Simulation summary

HSE06 predicts that half-Heusler HfPtGe (F-43m, cubic) (+2.4% uniaxial strain along [001]) (remark: without LO-TO splitting) has a highest phonon wavenumber at q = 0 (without LO–TO splitting) of 187 cm-1.
MACE-MPA-0 (machine-learned potential) gives magnesium hafnium oxide (MgHf3O4) (Pm-3m, cubic) (remark: without LO-TO splitting) a highest phonon wavenumber at q = 0 (without LO–TO splitting) of 418 cm-1.
HSE06 predicts that intermetallic ReNi2 (Cmcm, orthorhombic) (remark: without LO-TO splitting) has a highest phonon wavenumber at q = 0 (without LO–TO splitting) of 283 cm-1.
rVV10 predicts that Sn3TeSe5 (R3, rhombohedral) (remark: doubtful: it relaxed to a cell whose proportions differ from the given one's by over 8%; without LO-TO splitting) has a highest phonon wavenumber at q = 0 (without LO–TO splitting) of 206 cm-1.
HSE06 predicts that fluorite-type LuH2 (+3% shear strain between [001] and [110]) (remark: without LO-TO splitting) has a highest phonon wavenumber at q = 0 (without LO–TO splitting) of 1230 cm-1. When unstrained LuH2 (Fm-3m) is measured, the highest zone-centre phonon is 1200 cm⁻¹ (powder, Raman spectroscopy).
r2SCAN predicts that Ge3SeTe2 (P3m1, trigonal) (remark: without LO-TO splitting) has a highest phonon wavenumber at q = 0 (without LO–TO splitting) of 194 cm-1.
HSE06 predicts that intermetallic Rh2InSn3 (Fmm2, orthorhombic) (remark: without LO-TO splitting) has a highest phonon wavenumber at q = 0 (without LO–TO splitting) of 232 cm-1.
PET-OMat-S (machine-learned potential) gives intermetallic MgRh5 (R32, rhombohedral) (+1.2% biaxial strain in the (0001) plane) (remark: without LO-TO splitting) a highest phonon wavenumber at q = 0 (without LO–TO splitting) of 304 cm-1.
PBEsol predicts that Y3As2Bi (P-3m1, trigonal) (-0.8% biaxial strain in the (0001) plane) (remark: without LO-TO splitting) has a highest phonon wavenumber at q = 0 (without LO–TO splitting) of 202 cm-1.
PBEsol gives D022 VNi3 (I4/mmm) (+0.8% uniaxial strain along [001]) (remark: without LO-TO splitting) a highest phonon wavenumber at q = 0 (without LO–TO splitting) of 281 cm-1.
PBEsol predicts that sodium platinum selenide (NaPt2Se3) (R-3m, rhombohedral) (remark: without LO-TO splitting) has a highest phonon wavenumber at q = 0 (without LO–TO splitting) of 230 cm-1.
PBEsol predicts that chalcopyrite CuGaSe2 (I-42d) (+1% biaxial strain in the (100) plane) (remark: without LO-TO splitting) has a highest phonon wavenumber at q = 0 (without LO–TO splitting) of 241 cm-1. In the lab, unstrained CuGaSe2 (I-42d) shows a highest zone-centre phonon of 257 cm⁻¹ (polarised infrared reflectivity).
PET-MAD-S 1.6+D3(BJ) (machine-learned potential) predicts that actinium gallium fluoride (AcGaF6) (R-3m, rhombohedral) (at 16 GPa) (remark: without LO-TO splitting) has a highest phonon wavenumber at q = 0 (without LO–TO splitting) of 690 cm-1.
PBEsol gives NaRa2O6Br (Fm-3m, cubic) (remark: without LO-TO splitting) a highest phonon wavenumber at q = 0 (without LO–TO splitting) of 626 cm-1.
PBEsol gives intermetallic MoW3 (Immm, orthorhombic) (remark: without LO-TO splitting) a highest phonon wavenumber at q = 0 (without LO–TO splitting) of 253 cm-1.
SOGGA11 gives intermetallic Ni2CuAl (P4/mmm, tetragonal) (remark: without LO-TO splitting) a highest phonon wavenumber at q = 0 (without LO–TO splitting) of 287 cm-1.